{"compound": "SnGe2SiO8", "space_group": "Cmmm", "method": "DFT-r2SCAN", "cell parameter a [Å]": 6.218, "b-axis lattice constant [Å]": 6.336, "unit-cell parameter c [Å]": 5.847, "density [g/cm3]": 6.056, "mean distance to the closest neighbouring atom [Å]": 1.857, "shortest bond length from Ge to its first coordination sphere [Å]": 1.899}
{"compound": "ordered YAs0.5Sb0.5", "space_group": "P-6m2", "method": "SOGGA", "remark": "doubtful: it includes the strain energy of another functional's geometry", "energy relative to the P63/mmc ordering [meV/atom]": 37.11}
{"compound": "2H-Te2W", "space_group": "P6_3/mmc", "system": "P = 2 GPa", "method": "r²SCAN+rVV10", "50th-percentile optical transition energy [eV]": 3.628}
{"compound": "As6Ge3Mg4P2Si", "space_group": "P1", "system": "-1.5% [001] uniaxial strain", "method": "DFT-HSE06", "computed band gap E_g [eV]": 2.0}
{"compound": "OSeZn2", "space_group": "P-4m2", "method": "DFT-r2SCAN", "remark": "doubtful", "m_h* (harmonic average over directions) [m_0]": 0.663}
{"compound": "Sc3RuCoAl3Ga", "space_group": "Pm", "system": "Pm order with 33% unlike pairs", "method": "DFT-PBEsol", "heat of formation [eV per atom]": -0.6}
{"compound": "PtS2Se2Ta", "space_group": "C2/m", "method": "HSE06+D3(BJ)", "computed band gap E_g [eV]": 0.0}
{"compound": "Ti5WMn4", "space_group": "P4/mmm", "system": "at 4 GPa", "method": "MACE-MPA-0 (machine-learned potential)", "elastic modulus C44 [GPa]": 44.16, "Poisson's ratio (Hill)": 0.371, "longitudinal acoustic velocity (polycrystalline average) [km/s]": 5.735, "v_t (polycrystal) [km/s]": 2.600, "θ_D^el [K]": 366.5}
{"compound": "zircon-type O4ScV", "system": "biaxially strained by +3% in the (001) plane", "method": "DFT-r2SCAN", "computed smallest valence-to-conduction band gap at the same k-point [eV]": 3.062, "observed": "unstrained O4ScV (I41/amd): optical gap = 3.49 eV (77 K, lowest band of the luminescence excitation spectrum)"}
{"compound": "As3BIn3N", "space_group": "R3m", "method": "DFT-r2SCAN", "V/N [Å³ per atom]": 23}
{"compound": "HfSnS4", "space_group": "P-3m1", "method": "r²SCAN+rVV10", "conduction-band effective mass [m_0]": 0.64}
{"compound": "LaNi4Pb", "space_group": "Cmmm", "system": "using the LaNi4Ge cell parameters", "method": "DFT-PBEsol", "mean distance to the closest neighbouring atom [Å]": 2.441, "mean distance between the lead site and the 8 closest atoms [Å]": 2.517}